Formula & Symmetry & System & experiment & Functional & Remark & Result \\
\hline
GaSc5N6 & C2/m & - & - & DFT (PBE) & - & compression modulus 197 GPa \\
YSc2N3 & Immm & - & - & r2SCAN meta-GGA & - & compression modulus 194 GPa \\
Ti2TaVO8 & P1 & - & - & DFT (PBE) & - & V/N 11.0 Å3/atom \\
InGaSe2 & P-6m2 & Pb substituting for In, 12.5% Pb & - & r²SCAN+D3(BJ) & doubtful: the moment doesn't fit the electron count, so bands are partly filled on this k-mesh & cell spin magnetic moment 0.556 μB; maximum local spin moment 0.102 μB \\
Ga3NAs2 & I-4m2 & (100) surface, 7.6 Å film & - & DFT (PBE) & - & ⟨dNN⟩ 2.207 angstrom; z_max − z_min of the slab's atomic positions 6.403 angstrom; closest atom–atom distance 1.934 angstrom \\
Ga4ZnHgS8 & P1 & - & - & DFT (PBE) & - & lattice constant a 5.264 angstrom; unit-cell edge length b 6.751 angstrom; c-axis length 10.06 angstrom \\
TiHfC & R3m & +0.5% biaxial strain in the (0001) plane & - & DFT (PBEsol) & - & density of states N(E) averaged over approximately EF ± 0.4 eV 0.586 states/eV per atom \\
MoZn3N4 & Pmn2_1 & - & - & r2SCAN meta-GGA & doubtful & conduction-band effective mass 1.54 m_0 \\
NiAs & - & (11-20)-oriented film, around 7 angstroms thick, outermost nickel swapped out for cobalt & - & revPBE & - & density of states N(E) averaged over approximately EF ± 0.2 eV 0.599 states/eV per atom \\
TiPbCl6 & R3 & freestanding sheet, number of layers: 1 & - & DFT-LDA & - & theoretical Eg (direct) 1.918 eV \\
(11-20) wurtzite MgTe surface & - & 11.4 Å thin film & - & PET-MAD-S 1.6 (machine-learned potential) & - & E_surf 0.34 J/m2 \\
Re & P6_3/mmc & V_Re^{×} center (site 1 of 2), 36 atoms per supercell & - & DFT (PBE) & - & average outward breathing displacement of the defect's nearest neighbours -0.018 angstrom; maximum displacement of a host atom from its unrelaxed position 0.044 angstrom \\
NiAs-type CrSb & - & - & - & DFT (PBE) & - & total magnetic moment per atom 1.40 Bohr magnetons per atom \\
hcp Ag & - & - & volume = 17.81 Å³/atom (diffraction) & EAM (force field) & - & V/N 17.1 Å3/atom \\
(10-10) wurtzite AlAs surface & - & 13.8 Å thin film & - & DFT-LDA & - & ⟨dNN⟩ 2.412 angstrom; z_max − z_min of the slab's atomic positions 11.97 angstrom; closest atom–atom distance 2.342 angstrom \\
(11-20) ZrBaS3 surface & P3m1 & 8.9 Å thin film & - & DFT (PBEsol) & - & electron affinity (EA) 2.77 eV \\